Computed values

- monoclinic BPdPt (P2/m), +1.5% (001) biaxial strain: r2SCAN lattice constant a 4.601 Å, lattice constant b 3.249 Å, lattice constant c 5.226 Å, density 13.28 g/cm³, mean distance to the nearest neighbour 2.121 Å, shortest distance from B to its first shell of neighbours 2.095 Å
- monoclinic Ge2LaZn (P2_1/m): PBEsol lattice constant a 4.405 Å, lattice constant b 4.447 Å, lattice constant c 8.767 Å, density 6.981 g/cm³, mean distance to the nearest neighbour 2.639 Å, β of the conventional cell 104.5 °
- Sc2FeRu3C2P2 (Cm), -0.8% biaxial strain in the (100) plane: r2SCAN lattice constant a 11.06 Å, lattice constant b 3.539 Å, lattice constant c 6.713 Å, density 6.760 g/cm³, mean distance to the nearest neighbour 2.033 Å, shortest distance from Sc to its first shell of neighbours 2.439 Å
- monoclinic GeMgO3 (P2_1/m), uniaxially strained by +3% along [010]: HSE06+D3 lattice constant a 5.508 Å, lattice constant b 3.064 Å, lattice constant c 7.430 Å, density 3.888 g/cm³, mean distance to the nearest neighbour 1.793 Å, shortest distance from Ge to its first shell of neighbours 1.719 Å [expt.: unstrained GeMgO3 (ilmenite, R-3): density = 4.97 g/cm³]
- rhombohedral Mn2O6TiZn (R3), +0.75% (0001) biaxial strain: HSE06 lattice constant a 5.065 Å, lattice constant c 13.99 Å, density 5.117 g/cm³, mean distance to the nearest neighbour 1.920 Å, shortest distance from Mn to its first shell of neighbours 1.885 Å, longest distance from Mn to its first shell of neighbours 2.277 Å
- WCl6 (R-3), at 1.5 GPa: HSE06+D3 lattice constant a 6.013 Å, lattice constant c 16.48 Å, density 3.829 g/cm³, mean distance to the nearest neighbour 2.274 Å, shortest distance from Cl to its first shell of neighbours 2.274 Å, longest distance from Cl to its first shell of neighbours 2.274 Å [expt.: WCl6 (rhombohedral, R-3) at ambient pressure: density = 3.52 g/cm³ (298 K); WCl6 (α, R-3) at ambient pressure: a = 6.088, c = 16.68 Å]
- monoclinic C16H6Cl2N4 (P2_1/c), at a pressure of 3 GPa: r²SCAN+D3(BJ) lattice constant a 3.462 Å, lattice constant b 18.38 Å, lattice constant c 8.853 Å, density 1.988 g/cm³, mean distance to the nearest neighbour 1.250 Å, shortest distance from C to its first shell of neighbours 1.079 Å
- hexagonal Ni2SbSn (P-6m2), +0.75% (11-20) biaxial strain: r2SCAN lattice constant a 3.952 Å, lattice constant c 5.104 Å, density 8.675 g/cm³, mean distance to the nearest neighbour 2.563 Å, shortest distance from Sb to its first shell of neighbours 2.597 Å, longest distance from Sb to its first shell of neighbours 2.604 Å
- tetragonal PSiTi (P4/nmm): r2SCAN lattice constant a 3.387 Å, lattice constant c 7.713 Å, density 4.014 g/cm³, mean distance to the nearest neighbour 2.503 Å, shortest distance from Si to its first shell of neighbours 2.395 Å, longest distance from Si to its first shell of neighbours 2.690 Å
- monoclinic Co3Ni4Pd (C2/m): PBEsol lattice constant a 7.942 Å, lattice constant b 3.499 Å, lattice constant c 7.025 Å, density 9.808 g/cm³, mean distance to the nearest neighbour 2.432 Å, β of the conventional cell 116.0 °
- hexagonal InMg7 (P-6m2): r2SCAN lattice constant a 6.332 Å, lattice constant c 5.145 Å, density 2.648 g/cm³, mean distance to the nearest neighbour 3.150 Å
- rhombohedral AgMg4Pt2 (R-3m), -2.4% (0001) biaxial strain: r2SCAN lattice constant a 4.403 Å, lattice constant c 21.91 Å, density 8.060 g/cm³, mean distance to the nearest neighbour 2.663 Å, shortest distance from Mg to its first shell of neighbours 2.619 Å, longest distance from Mg to its first shell of neighbours 3.369 Å
- monoclinic FO2RbSe (P2_1/m), -1.6% (001) biaxial strain: HSE06 lattice constant a 4.584 Å, lattice constant b 6.229 Å, lattice constant c 7.644 Å, density 3.432 g/cm³, mean distance to the nearest neighbour 1.940 Å, shortest distance from F to its first shell of neighbours 1.862 Å
- orthorhombic AlNi4Ru3 (Pmmm), -0.75% (001) biaxial strain: r2SCAN lattice constant a 3.610 Å, lattice constant b 3.611 Å, lattice constant c 7.326 Å, density 9.822 g/cm³, mean distance to the nearest neighbour 2.553 Å, shortest distance from Al to its first shell of neighbours 2.553 Å
- hexagonal Hg2U (P6/mmm), +2.4% (0001) biaxial strain: PBEsol lattice constant a 5.183 Å, lattice constant c 2.909 Å, density 15.69 g/cm³, mean distance to the nearest neighbour 2.909 Å, shortest distance from U to its first shell of neighbours 2.909 Å, longest distance from U to its first shell of neighbours 3.327 Å [expt.: unstrained Hg2U (AlB2 type, P6/mmm): a = 4.98, c = 3.22 Å; unstrained Hg2U (hexagonal, P6/mmm): density = 15.29 g/cm³]
- tetragonal OSSb (I4/mmm): r2SCAN lattice constant a 3.817 Å, lattice constant c 14.30 Å, density 5.414 g/cm³, mean distance to the nearest neighbour 2.196 Å
- tetragonal Ag6AlMg (P4/mmm): PBEsol lattice constant a 5.701 Å, lattice constant c 4.076 Å, density 8.756 g/cm³, mean distance to the nearest neighbour 2.834 Å
- CrGa2Sb2 (Ibam): PBEsol lattice constant a 5.911 Å, lattice constant b 11.66 Å, lattice constant c 5.826 Å, density 7.194 g/cm³, mean distance to the nearest neighbour 2.643 Å
- trigonal C2Sn2TiZr3 (P3m1): r2SCAN lattice constant a 3.326 Å, lattice constant c 14.43 Å, density 7.002 g/cm³, mean distance to the nearest neighbour 2.456 Å, shortest distance from Ti to its first shell of neighbours 2.188 Å, longest distance from Ti to its first shell of neighbours 2.188 Å
- tetragonal O8TaTi2Zr (P422): r2SCAN lattice constant a 5.010 Å, lattice constant c 4.920 Å, density 6.667 g/cm³, mean distance to the nearest neighbour 1.954 Å
- monoclinic CSi7 (Pm), +1% (100) biaxial strain: r2SCAN lattice constant a 6.019 Å, lattice constant b 3.658 Å, lattice constant c 6.396 Å, density 2.460 g/cm³, mean distance to the nearest neighbour 2.146 Å, shortest distance from Si to its first shell of neighbours 1.947 Å
- tetragonal NbNi2 (I4/mmm): r2SCAN lattice constant a 3.160 Å, lattice constant c 7.807 Å, density 8.961 g/cm³, mean distance to the nearest neighbour 2.584 Å
- tetragonal CoGdPb5 (P4/mmm), +2% (001) biaxial strain: PBEsol lattice constant a 4.832 Å, lattice constant c 7.781 Å, density 11.45 g/cm³, mean distance to the nearest neighbour 3.008 Å, shortest distance from Gd to its first shell of neighbours 3.376 Å, longest distance from Gd to its first shell of neighbours 3.417 Å
- Pt2Mo-type Ni2V: PBEsol lattice constant a 2.497 Å, lattice constant b 3.518 Å, lattice constant c 7.505 Å, density 8.478 g/cm³, mean distance to the nearest neighbour 2.487 Å [expt.: a = 2.559, b = 3.549, c = 7.641 Å (diffraction, on the paper's own axes)]